Simulation summary

| compound | space group | system | theory | remark | result | expt. |
|---|---|---|---|---|---|---|
| In4MgCaO8 | Pm | - | DFT (PBEsol) | doubtful: the cell and its end members may not have kept one structure | ΔH_mix relative to CaIn2O4 (P21/m) and MgIn2O4 (P21/m) 40.57 meV per atom | - |
| Ti3WC2As2 | P3m1 | - | rSCAN | - | DOS within ~0.2 eV of EF 0.219 states/eV per atom | - |
| LaAu2Si2 | I4/mmm | - | HSE06 hybrid DFT | - | volume 19.5 Å^3/atom | volume 19.15 Å³/atom (diffraction) |
| VO | P4/nmm | +0.75% shear strain between [100] and [001] | HSEsol | doubtful: the cell may not be fully relaxed | DOS within ~0.2 eV of EF 0.466 states/eV per atom; mean carrier speed at the Fermi energy 5.073 10⁵ m/s; strain energy Es -0.256 meV per atom; τ_shear -0.897 GPa | - |
| Ga2CrS4 | P-3m1 | +0.75% biaxial strain in the (0001) plane | r2SCAN+rVV10 | - | strain along the (0001) plane normal -0.435 % | - |
| PbFeCo2 | Fm-3m | - | DFT (PBEsol) | - | total magnetic moment per atom 1.41 μ_B/atom | - |
| ZnMg3O4 | R-3m | +0.8% uniaxial strain along [1-100] | r2SCAN meta-GGA | - | theoretical E_gap 4.07 eV | - |
| SnCaF6 | Fm-3m | - | DFT (PBEsol) | - | ΔHf -3.08 eV per atom | - |
| YTeBr | Pmmn | - | PET-MAD-S 1.6+D3(BJ) (machine-learned potential) | - | bulk modulus B 23 GPa | - |
| wurtzite MgSe | - | - | r2SCAN-L | - | volume 25.9 Å^3/atom | - |
| Zr2HfS2Se4 | P3m1 | at 3 GPa | rVV10 | - | frequency of the lowest Γ-point optical mode (negative values denote imaginary frequencies) 28.89 cm^-1 | - |
| In2NaI3 | Immm | -4.5% biaxial strain in the (010) plane, other dimensions held | PBE0+SOC | - | theoretical E_gap 2.31 eV | - |